First-principles data

| formula | space group | system | functional | remark | result | measured |
|---|---|---|---|---|---|---|
| tetragonal BaPbAg2Te2F2 | P4mm, no. 99 | - | DFT (PBEsol) | - | formation energy -1.4 eV/atom | - |
| Ta3Ti3Ir2 | R32 | - | HISS | - | calculated band gap E_g 0.0 eV | - |
| Ga8Te3Se5 | P3m1 | +3% biaxial strain in the (0001) plane | PET-MAD-S 1.6+D3(BJ) (machine-learned potential) | - | E(ε) − E(0) 14.56 meV/atom; avg. in-plane stress (+ = tension) 2.792 GPa | - |
| SiO2 | Cc | +3% shear strain between [010] and [001] | PET-MAD-S 1.6 (machine-learned potential) | - | E(ε) − E(0) 1.236 meV/atom; shear component of the stress tensor 0.844 GPa | - |
| NiO | R3m | - | DFT (PBEsol) | - | spin polarization P close to the Fermi level -34.09 %; largest atomic spin magnetic moment 1.338 μB | NiO (Fm-3m): ordered moment = 2.2 μB (for Ni, 300 K, magnetic X-ray scattering) |
| rhombohedral LiRhS2 | R-3m, no. 166 | - | DFT (PBEsol) | - | ρ 4.678 g/cc; mean nearest-neighbour distance 2.434 Å; lattice parameter along the a axis 3.549 Å; length of lattice vector c 16.98 Å; mean bond length between the Li site and its 6 nearest neighbours 2.624 Å | - |
| trigonal Hf4TaSe8Te2 | P3m1, no. 156 | - | r2SCAN+rVV10 | - | ρ 7.688 g/cc; mean nearest-neighbour distance 2.680 Å; lattice parameter along the a axis 3.740 Å; length of lattice vector c 31.77 Å; mean bond length between the Ta site and its 6 nearest neighbours 2.645 Å | - |
| monoclinic CaAu2GeS2Se2 | C2, no. 5 | -1.2% (100) biaxial strain | rev-vdW-DF2 | - | volume per atom 24 Å^3/atom | - |
| orthorhombic IrCuN4 | Cmmm, no. 65 | - | r2SCAN+rVV10 | - | average DOS within approximately ±0.2 eV of the Fermi level 0.626 states/eV per atom | - |
| KNiGaF6 | P312 | spins 120° spiral | HSEsol | doubtful: the k-mesh, or the interpolation on it, may be too coarse | relative energy E_rel (ferromagnetic start = 0) -0.459 meV per Ni atom | - |
| trigonal InAl5P2As4 | P3m1, no. 156 | -1% (0001) biaxial strain | DFT (PBEsol) | - | volume per atom 23 Å^3/atom | - |
| benzene I (C6H6) | - | +1.5% (010) biaxial strain | HSE06+D3(BJ) | doubtful: the cell isn't fully relaxed | calculated band gap E_g 5.5 eV | unstrained C6H6 (Pbca): band gap = 8.0 eV (upper end of the quoted range of measured gaps) |
| orthorhombic Nb3Zr2W3 | Immm, no. 71 | constrained to the Nb3V2W3 lattice | DFT (PBEsol) | - | θ_D^el 329.5 K | - |
| cubic V3Mo5 | Im-3m, no. 229 | - | SevenNet-l3i5 (machine-learned potential) | - | lowest zone-center optical phonon frequency (negative if imaginary) 106.0 cm-1 | - |
| Tl4RuO4 | C2/m | - | DFT (PBEsol) | - | volume per atom 19 Å^3/atom | - |
| NbCo6Ag5 | Cmmm | - | SevenNet-l3i5 (machine-learned potential) | - | G_H 40.94 GPa; modulus of elasticity (Hill average) 111.1 GPa; ν_VRH 0.357; polycrystalline longitudinal sound velocity 4.444 km/s; polycrystalline shear wave velocity 2.096 km/s; θ_D^el 287.1 K | - |
| ScZn5 | P6/mmm | - | vdW-DF-C09 | - | average DOS within approximately ±0.2 eV of the Fermi level 0.363 states/eV per atom | - |
| In2Ge5 | R-3m | - | HSE06 hybrid DFT | doubtful: it includes the strain energy of another functional's geometry | formation energy 0.4 eV/atom | - |
| monoclinic SrPb5Se6 | C2/m, no. 12 | constrained to the SrCa5Se6 lattice | HSE06 hybrid DFT | - | calculated direct gap E_g,dir 1.146 eV | - |
| Ni5B2 | Cmmm | spins ferromagnetic | r2SCAN meta-GGA | - | calculated band gap E_g 0.0 eV | - |
| cubic MgNi2Ga | Pm-3m, no. 221 | - | DFT (PBEsol) | doubtful | ΔE relative to the Fm-3m configuration 3.417 meV/atom | - |
| monoclinic HfV3O8 | C2/m, no. 12 | - | DFT-LDA | - | total magnetic moment per atom 0.2 μ_B/atom | - |
| monoclinic Mn3Fe9NiPt2 | Cm, no. 8 | - | r2SCAN meta-GGA | doubtful | formation energy 0.0 eV/atom | - |
| tetragonal TiVSi | P4/nmm, no. 129 | - | r2SCAN meta-GGA | - | average DOS within approximately ±0.2 eV of the Fermi level 0.521 states/eV per atom | - |
| cubic HfNbIr6 | Fm-3m, no. 225 | - | DFT (PBEsol) | - | volume per atom 15 Å^3/atom | - |
| C34H28N4 | C2/m | at 6 GPa | r2SCANh | - | calculated direct gap E_g,dir 1.569 eV | - |
| orthorhombic Mg5OSe4 | Immm, no. 71 | - | MACE-MPA-0 (machine-learned potential) | without LO-TO splitting | top zone-centre optical mode 370 cm-1 | - |
| tetragonal WPdNi6 | P4/mmm, no. 123 | - | r2SCAN-L | - | average DOS within approximately ±0.2 eV of the Fermi level 0.808 states/eV per atom | - |
| tetragonal V3O | I-42m, no. 121 | - | r2SCAN meta-GGA | - | average DOS within approximately ±0.4 eV of the Fermi level 0.727 states/eV per atom | - |
| Ni3Fe | Pmmn | -2% biaxial strain in the (001) plane | DFT (PBEsol) | - | spin polarization P close to the Fermi level -57.81 %; largest atomic spin magnetic moment 2.676 μB; E(ε) − E(0) 10.50 meV/atom; avg. in-plane stress (+ = tension) -8.545 GPa | unstrained Ni3Fe (Cu3Au type, Pm-3m): ordered moment = 2.99 μB (for Fe, ordered state) |
| orthorhombic TaPt | Pmma, no. 51 | - | optB88-vdW | - | formation energy -0.7 eV/atom | - |
| orthorhombic Co2Pd3Fe | Pmm2, no. 25 | - | EAM (force field) | - | bulk elastic modulus 187 GPa | - |